First-principles data

DFT-r2SCAN run on Ba4Au3, (10-11) film, about 9 Å thick finished: work function = 2.46 eV
DFT-PBEsol run on BaCuNiP4 (I-4m2, No. 119) finished: volume = 17.7 Å³/atom
DFT-PBEsol run on Mg3SSe2 (Cc), (010) surface, 6.2 Å film finished: ionization potential = 5.94 eV
DFT-PBEsol run on Rb5H3Cl2 (C2/m, No. 12), (100)-oriented surface, 18.7 Å thick finished: ionization potential = 2.69 eV
DFT-r2SCAN run on SrTeO4 (Pbcn, No. 60) finished: volume = 15.4 Å³/atom [measured: volume 15.40 Å³/atom (295 K, diffraction)]
DFT-PBEsol run on Ti6Ga2C (Fm-3m, No. 225), (111)-oriented surface, 4.7 Å thick finished: work function = 4.22 eV
DFT-HSE06 run on SrMg2Ag2Sn2 (R-3m, No. 166), (10-10)-oriented surface, 6.8 Å thick finished: work function = 3.83 eV
DFT-r2SCAN run on YAuAgIn (F-43m, No. 216), (110)-oriented surface, 4.9 Å thick finished: work function = 3.81 eV
r2SCAN+SOC run on Au4Ag3Bi (Pmma, No. 51), Cd atom occupying an Au lattice site (Cd_{Au}) (site 1 of 2), 1-in-16 replacement (remark: doubtful: it includes the strain energy of another functional's geometry) finished: substitution energy = -0.28 eV
DFT-PBEsol run on MoMnGaC (P-3m1, No. 164) finished: transverse speed of sound in a polycrystal = 3.529 km/s, elastic Debye temperature = 512.0 K
r2SCAN+rVV10 run on CoSn2 (I4/mcm, No. 140), (100)-oriented surface, 9.4 Å thick finished: surface energy = 1.10 J/m2
rev-vdW-DF2 run on Pt2PdSe6 (P-31m), sheet, 1 layer finished: calculated band gap = 1.00 eV